First-principles data

| compound | space group | functional | result | expt. |
|---|---|---|---|---|
| CuZn2O3 | Imm2 | SevenNet-l3i5 (machine-learned potential) | G_VRH 21.53 GPa; VRH-averaged elastic modulus E 61.05 GPa | - |
| Nb5P6 | P63/mcm | PET-OMat-S (machine-learned potential) | G_VRH 54.35 GPa; VRH-averaged elastic modulus E 140.9 GPa; C11 172.4 GPa; C12 79.32 GPa; C13 92.12 GPa; C33 168.2 GPa | - |
| ordered In0.5Al0.5N | P3m1 | PET-OMat-S (machine-learned potential) | G_VRH 80.75 GPa; VRH-averaged elastic modulus E 204.9 GPa; C11 253.8 GPa; C12 92.08 GPa; C13 80.59 GPa; C33 316.8 GPa | - |
| Ag2TaNbO6 | P4/m | MACE-MPA-0 (machine-learned potential) | G_VRH 78.79 GPa; VRH-averaged elastic modulus E 203.0 GPa; C11 237.2 GPa; C12 115.9 GPa; C13 93.96 GPa; C33 371.9 GPa | - |
| Hf2CuZnSi4 | P-4m2 | PET-OMAD-S (machine-learned potential) | G_VRH 83.29 GPa; VRH-averaged elastic modulus E 205.5 GPa; C11 226.1 GPa; C12 101.8 GPa; C13 83.78 GPa; C33 178.4 GPa | - |
| Ti2NbN3 | I4/mmm | PET-OMAD-S (machine-learned potential) | G_VRH 145.3 GPa; VRH-averaged elastic modulus E 367.2 GPa; C11 443.1 GPa; C12 231.5 GPa; C13 99.13 GPa; C33 580.5 GPa | - |
| GaSb-I | - | PBE+D3(BJ) | G_VRH 30.30 GPa; VRH-averaged elastic modulus E 75.81 GPa; C11 78.90 GPa; C12 36.70 GPa; C44 38.61 GPa; ν_H 0.251 | shear modulus = 34.2 GPa (isotropic average of measured elastic constants), Young's modulus = 88 GPa (zincblende, isotropic polycrystal average), C11 = 88.5 GPa (cubic, 298 K), C12 = 40.2 GPa (300 K), C44 = 43.3 GPa (cubic, 298 K), Poisson's ratio = 0.3 (sphalerite) |
| PbSi4 | I-4m2 | MACE-MPA-0 (machine-learned potential) | G_VRH 25.86 GPa; VRH-averaged elastic modulus E 68.24 GPa; C11 101.7 GPa; C12 33.80 GPa; C13 51.04 GPa; C33 92.34 GPa | - |